Calculations on the (100) face of Rb-Mg-Bi compound RbMgBi (space group P4/nmm, No. 129) (t$_{film}$ = 4.9 Å) with HSE06 yield a calculated smallest direct gap of 1.201 eV. Calculations on a (110)-oriented film of Pb$_{3}$SnSe$_{4}$ (lead tin selenide) (slab thickness ca. 12 Å, Miller indices {100} in the underlying cubic lattice, Ge substitution at the outermost Sn positions) with PBEsol yield a calculated smallest direct gap of 0.803 eV. Calculations on Ge2Si (space group P21) with LDA yield a calculated smallest direct gap of 0.733 eV. With PBEsol, we obtain for the (100) face of CaTi$_{2}$WO$_{8}$ (calcium titanium tungsten oxide) (space group C2/m, No. 12) (t$_{film}$ = 10.5 Å) a calculated smallest direct gap of 1.948 eV. Calculations on At$_{2}$Cl$_{2}$Cs$_{2}$Pb (space group I4/mmm, No. 139) with HSEsol yield a calculated smallest direct gap of 3.011 eV. With HISS, we obtain for CaClO (space group C2/m, No. 12) a calculated smallest direct gap of 6.481 eV and a hole mass (harmonic mean over directions) of 2.205 m_e. Calculations on zinc-blende InP (space group F-43m) with GW (G0W0@PBEsol) yield a calculated smallest direct gap of 1.118 eV. Measurements on InP (F-43m) find a band gap of 1.34 eV (298 K). With sX-LDA, we obtain for the (11$\bar{2}$0) face of NaCd$_{4}$P$_{3}$ (sodium cadmium phosphide) (space group R$\bar{3}$m, No. 166) (t$_{film}$ = 10.8 Å) a calculated smallest direct gap of 0.383 eV. With HSE06, we obtain for monoclinic GeO2 (space group P21/c) a calculated smallest direct gap of 4.152 eV. Measurements on GeO2 (rutile, P42/mnm) find a band gap of 4.68 eV. Calculations on Be$_{2}$CdSe$_{3}$ (beryllium cadmium selenide) (space group Fdd2, No. 43) with GLLB-SC yield a calculated smallest direct gap of 3.758 eV. With HISS+SOC, we obtain for zinc-blende beryllium polonide (110) (t$_{film}$ = 8.2 Å) a calculated smallest direct gap of 2.367 eV. Calculations on Ag$_{2}$As$_{2}$Si (110) (space group I$\bar{4}$2d, No. 122) (t$_{film}$ = 14.4 Å) with HSE06 yield a calculated smallest direct gap of 1.520 eV. Calculations on the (100) surface of YBiV2O8 (space group I-4m2) (3.6 Å film) with LDA+U yield a calculated smallest direct gap of 3.535 eV. In experiments on bulk Bi0.5Y0.5VO4 (alloy, I41/amd), the band gap is 2.7 eV (diffuse reflectance onset). With HSE06, we obtain for the (11$\bar{2}$0) face of LiMgH$_{3}$ (lithium magnesium hydride) (space group R$\bar{3}$, No. 148) (t$_{film}$ = 7.4 Å) a calculated smallest direct gap of 4.568 eV. Calculations on B-tantala (001) (space group C2/c, No. 15) (t$_{film}$ = 8.1 Å) with HSE06 yield a calculated smallest direct gap of 4.567 eV. Experimentally, bulk Ta2O5 (Amm2) has a band gap of 4.0 eV (powder, diffuse reflectance). Calculations on the (10$\bar{1}$1) face of BaAl$_{2}$Ti$_{2}$O$_{8}$ (barium aluminum titanium oxide) (space group P$\bar{3}$, No. 147) (t$_{film}$ = 8.2 Å) with r2SCAN+D3(BJ) yield a calculated smallest direct gap of 4.743 eV.